Computed values

When GeNi₃Si₄ (space group No. 146) is calculated with MACE-MPA-0 (machine-learned potential), the formation energy is 0.0 eV/atom.
We ran EAM (force field) on Mg₃PdCu₈ intermetallic (space group No. 115) and found that its bulk modulus is 118 GPa.
When the potassium chromium platinum fluoride K₄CrPtF₁₂ (space group No. 166) is calculated with GGA-PBE (remark: doubtful), the density of states within about 0.4 eV of the Fermi level is 0.218 states/eV per atom and the spin polarisation near the Fermi level is 97.60 %.
We ran PW91 on ordered Ti₀.₅Zr₀.₅O₂ (space group No. 88) and found that its volume is 11 Å³/atom.
When the sodium bismuth sulfide NaBiS₂ (space group No. 123) (at 4 GPa) is calculated with r2SCAN meta-GGA, the change in volume is -5.476 %.
We ran GGA-PBEsol on ordered SnGe₀.₅Si₀.₅O₃ (space group No. 146) and found that its formation energy is -1.9 eV/atom.
We ran LDA (VWN) on HfSnS4 (space group P21/m) (remark: doubtful: the gap is so narrow that the bands may be crossed or inverted) and found that its theoretical smallest direct gap is 0.493 eV.
When Ga₄Al₂P₅As (space group No. 8) (-2% biaxial strain in the (001) plane) is calculated with GGA-PBEsol, the longest distance from Al to its first shell of neighbours is 2.408 Å and the strain normal to the (001) plane is 1.527 %.
When ordered Mg₀.₅Zn₀.₅O (space group No. 6) is calculated with HSE06@PBE, the theoretical band gap is 3.5 eV. In the lab, Mg0.5Zn0.5O (alloy, P63mc) shows a band gap of 4.5 eV (film).
When SbBN₂ (space group No. 160) is calculated with PET-OMat-S (machine-learned potential), the elastic constant C11 is 340.3 GPa, the elastic constant C12 is 154.5 GPa, the elastic constant C13 is 15.42 GPa, the elastic constant C33 is 161.5 GPa and the elastic constant C44 is -14.88 GPa.
When CuAu-ordered Ga₀.₅In₀.₅P is calculated with DFT-LDA, the volume is 22 Å³/atom.
When rock-salt CdS is calculated with CHGNet 0.3.0 (machine-learned potential), the volume is 21 Å³/atom. When CdS (F-43m) is measured, the volume is 24.81 Å³/atom (diffraction).
When Ba2SrCaTi4O12 (space group I4/mmm) (-1% biaxial strain in the (110) plane) is calculated with r2SCAN+rVV10, the volume is 12 Å³/atom.
We ran LDA+U on the barium titanium lead oxide Ba₂TiPbO₆ (space group No. 38) and found that its mean electron effective mass is 0.42 m_e.
We ran GGA-PBE on the magnesium tin selenide Mg₂SnSe₃ (space group No. 71) and found that its volume is 24 Å³/atom.
When ordered Ba₀.₅Sr₀.₅TiO₃ (space group No. 225) (+2.4% biaxial strain in the (001) plane, other dimensions held) is calculated with GGA-PBEsol (remark: doubtful), the hole mass (harmonic mean over directions) is 1.179 m_e.